DFT results

Compound, Symmetry, Case, Theory, Remark, Result, lab value
GeSc2Te4, I-4m2, "(1 0 0) slab, film 5.9 angstroms in thickness", PBEsol, -, electron affinity 4.37 eV, -
ordered InTe0.5Se0.5, R3m, "freestanding sheet, number of layers: 2", PBE+D4, doubtful, ionization energy 5.06 eV, -
MgCd2ZnTeSe3, P1, -, PBEsol, doubtful, static dielectric constant 10.2, -
Sb4S3Se3, Pmn21, "sheet, 1 layer", LDA, -, electron effective mass 0.23 electron masses, -
Ta2WS6, Cm, "freestanding sheet, number of layers: 2", MS2, -, density of states within about 0.2 eV of the Fermi level 0.527 states/eV per atom, -
Y2ScGaN4, Cm, -, r²SCAN, -, computed smallest direct gap 1.728 eV, -
PtSSe, P3m1, "neutral F interstitial, 24-atom cell", HSE06, -, computed widest gap near the Fermi level 0.337 eV; computed gap between filled and empty levels 0.000 eV, -
YScInN3, I4mm, "O_{N} (next to 4 In, 1 Sc and 1 Y), 3.7% O substitution", PBEsol, -, lattice constant a 3.319 Å; lattice constant c 13.91 Å; mean distance from the doped site to its 6 nearest neighbours 2.387 Å; change in volume per atom -0.097 %, -
Hf2VRh, P4/mmm, "(1 1 0) slab, film 4.5 angstroms in thickness", r²SCAN, -, density of states within about 0.2 eV of the Fermi level 1.065 states/eV per atom, -
In2Ga2Se3Te, P3m1, -, PBE+D3(BJ), -, lattice constant a 3.967 Å; lattice constant c 16.41 Å, -
alpha-Ga2O3, R-3c, "(0001) surface, 6.7 Å film", rev-vdW-DF2, -, ionization energy 7.18 eV, -
ordered Mg0.5Zn0.5O, P-4m2, "v_{O}⁰, 32-atom supercell, elemental reference states", MACE-MPA-0 (machine-learned potential), -, formation energy 5.32 eV, -
ordered In0.8Ga0.2Sb, Imm2, "(1 0 0) slab, film 6.8 angstroms in thickness", PBEsol, -, surface energy 0.48 J/m², -
WMoS2Se2, Cm, -, PBE+D3(BJ), -, computed widest gap near the Fermi level 0.741 eV; computed gap between filled and empty levels 0.741 eV, "WMoS2Se2 (alloy, P63/mmc): optical gap = 1.74 eV (nanostructure, UV-Vis absorbance)"
CoNi4Al5, P4/m, -, MACE-MPA-0 (machine-learned potential), -, elastic constant C44 119.4 GPa, -
CsRbGeF6, F-43m, -, PBE, -, formation energy -2.76 eV per atom, -
ordered Si0.5Ge0.375Sn0.125, P3m1, "Ge_{Si}⁰ (next to 4 Ge), periodic cell with 32 atoms", GFN1-xTB (tight binding), -, computed gap between filled and empty levels 0.000 eV, -
PbBr2 (lead(II) bromide), P-3m1, "freestanding sheet, 1 layer thick", r²SCAN, -, electron affinity 4.07 eV, -
LuSiGeNbO8, I-4m2, -, r²SCAN, -, elastic constant C33 447.5 GPa; elastic constant C44 95.90 GPa; highest zone-centre vibration of the computed cell 1043 cm⁻¹; energy of mixing from LuSi2NbO8 and LuGe2NbO8 in the I-4m2 structure -3.441 meV/atom; Poisson's ratio (Hill average) 0.304; longitudinal speed of sound in a polycrystal 7.520 km/s, -
ZrMoN2, P-6m2, -, PBEsol, -, lowest optical phonon at the zone centre (negative if imaginary) 175.3 cm⁻¹, -
gallium antimonide-I, -, "(1 1 0) slab, film 8.6 angstroms in thickness", PBE+D3(BJ), -, ionization energy 4.52 eV, "ionisation energy = 4.76 eV (single crystal, (110) face, photoelectric threshold)"
FeB-type manganese monoboride, -, "(0 0 1) slab, film 6.1 angstroms in thickness", PBEsol, doubtful, density of states within about 0.2 eV of the Fermi level 0.752 states/eV per atom, -
4H-ZnS, P63mc, "(11-20) surface, 9.5 Å film", PBEsol, -, electron affinity 3.58 eV, ZnS (phase not stated): electron affinity = 3.9 eV (300 K)
MoSi2C3, P3m1, -, PBEsol, -, formation energy 0.03 eV per atom, -